{"compound": "copper bismuth oxide", "space_group": "Pbam", "measured": "Bi2CuO4 (P4/ncc): band gap = 1.7 eV", "method": "HSE06", "calculated band gap E_g [eV]": 3.07}
{"compound": "AlBiO16Sn6", "space_group": "C2/m", "method": "HSE06", "calculated band gap E_g [eV]": 2.07}
{"compound": "Ag15Hg2Al15O32", "space_group": "Cm", "method": "HSE06", "calculated band gap E_g [eV]": 2.37}
{"compound": "Ga4SbP3", "space_group": "Pmn21", "method": "HSE06", "calculated band gap E_g [eV]": 1.62}
{"compound": "Ca4Sn3(AsS6O24)(AsO4)(SO4)5", "space_group": "P1", "method": "r²SCANh", "calculated band gap E_g [eV]": 2.56}
{"compound": "GaGdIn6Se20", "space_group": "P1", "method": "HSE06", "calculated band gap E_g [eV]": 2.03}
{"compound": "BaBiO6RbTe", "space_group": "F-43m", "method": "r²SCAN+rVV10", "calculated band gap E_g [eV]": 1.98}
{"compound": "BeMgP4Sn2", "space_group": "I-4", "method": "r²SCANh", "calculated band gap E_g [eV]": 1.98}
{"compound": "ordered ZnIn0.75Ga0.25AsTe", "space_group": "P1", "method": "HSE06", "calculated band gap E_g [eV]": 1.32}
{"compound": "Mn11S11SeSr", "space_group": "Cm", "method": "HSE06", "calculated band gap E_g [eV]": 2.69}
{"compound": "arsenolite (As4O6)", "space_group": "Fd-3m", "measured": "band gap = 4.0 eV (senarmontite type)", "method": "r²SCAN", "calculated band gap E_g [eV]": 4.56}
{"compound": "tetradymite-type Bi2Se2Te", "measured": "Bi2Se2Te (alloy, R-3m): band gap = 0.25 eV (ARPES at 10-80 K)", "method": "HSE06+D3", "calculated band gap E_g [eV]": 1.04}